DFT results

Measurements on VCl2 (P-3m1) find a formation enthalpy of -452 kJ/mol (298 K).
Q: What does r²SCAN-L give for 1T-VCl2?
A: The E_form is -1.56 eV per atom.

Q: What does revPBE give for GaNb4S8 in F-43m?
A: The E_form is -0.96 eV per atom.

Task: estimate the r²SCAN+D4 result for Ca2CuO3 in Immm.
Answer: E_form -2.44 eV per atom

Task: estimate the r²SCAN+D3 result for LaCuOTe in P4/nmm.
Answer: E_form -2.10 eV per atom

Experimentally, Li2CO3 (C2/c) has a formation enthalpy of -1215.9 kJ/mol (298 K).
Task: estimate the r²SCANh result for zabuyelite (Li2CO3) in C2/c, No. 15.
Answer: E_form -2.04 eV per atom

In the lab, Cu3SbSe3 (Pnma) shows a formation enthalpy of -164 kJ/mol (powder, 298 K, EMF).
Q: What does PBE+D3 give for Cu3SbSe3 in Pnma, No. 62 (remark: it relaxed far from the starting structure)?
A: The E_form is -0.09 eV per atom.

Task: estimate the OFR2 result for Hf2SnC MAX phase.
Answer: E_form -0.82 eV per atom

In experiments on Ni2Si (Pnma), the formation enthalpy is -141 kJ/mol (thermochemical value of Oelsen and Samson-Himmelstjerna).
Q: What does GGA-PBEsol give for δ-Ni2Si?
A: The E_form is -0.62 eV per atom.

Q: What does HSE06+D3 give for olivine-type Mg2GeSe4?
A: The E_form is -0.99 eV per atom.

Experiment gives LuN (Fm-3m) a formation enthalpy of -339 kJ/mol (rock salt).
Q: What does SCAN give for rock salt LuN?
A: The E_form is -2.04 eV per atom.

Task: estimate the r²SCAN result for montebrasite (LiAl(PO4)(OH)).
Answer: E_form -2.56 eV per atom

Task: estimate the HSE06+D3 result for C15 CsBi2.
Answer: E_form -0.37 eV per atom